DFT results

HSE06 predicts that PbNaSb in P63mc, #186 has a computed Eg^dir of 1.05 eV.
HSE06 predicts that Na3TaO4 in P2/c has a computed Eg^dir of 6.36 eV.
HSE06 predicts that POBr9 in P-1, #2 has a computed Eg^dir of 2.96 eV.
HSE06 predicts that AuNa2Sb in Cmcm, #63 has a computed Eg^dir of 0.72 eV, a ρ of 5.80 g cm⁻³ and an energy relative to competing phases of -55 meV per atom.
HSE06 gives Ag5(PO4)Te in P4/nmm a computed Eg^dir of 1.73 eV, a computed E_gap with SO coupling of 1.47 eV, a ρ of 6.81 g cm⁻³ and an energy relative to competing phases of -23 meV per atom.
HSE06 predicts that Ga2BaTe4 in Cccm, #66 has a computed Eg^dir of 1.41 eV.
HSE06 predicts that BeK4As2 in R-3m, #166 has a computed Eg^dir of 1.57 eV.
HSE06 gives LaOBr in P4/nmm, #129 a computed Eg^dir of 5.16 eV. Experimentally, it has a band gap of 5.35 eV (powder, diffuse reflectance).
HSE06 gives GaNa2KO3 in Pnma, #62 a computed Eg^dir of 4.31 eV.
HSE06 gives AcKS2 in Fd-3m, #227 a computed Eg^dir of 3.56 eV.
HSE06 gives AlAuSiSe4 in I-4, #82 a computed Eg^dir of 2.55 eV and a computed E_gap with SO coupling of 2.19 eV.
HSE06 predicts that CdGeO3 in P-31c, #163 has a computed Eg^dir of 3.25 eV, a ρ of 6.81 g cm⁻³ and an energy relative to competing phases of 40 meV per atom. Experiment gives CdGeO3 (diopside type, C2/c) a density of 5.7 g/cm³ (direct density measurement).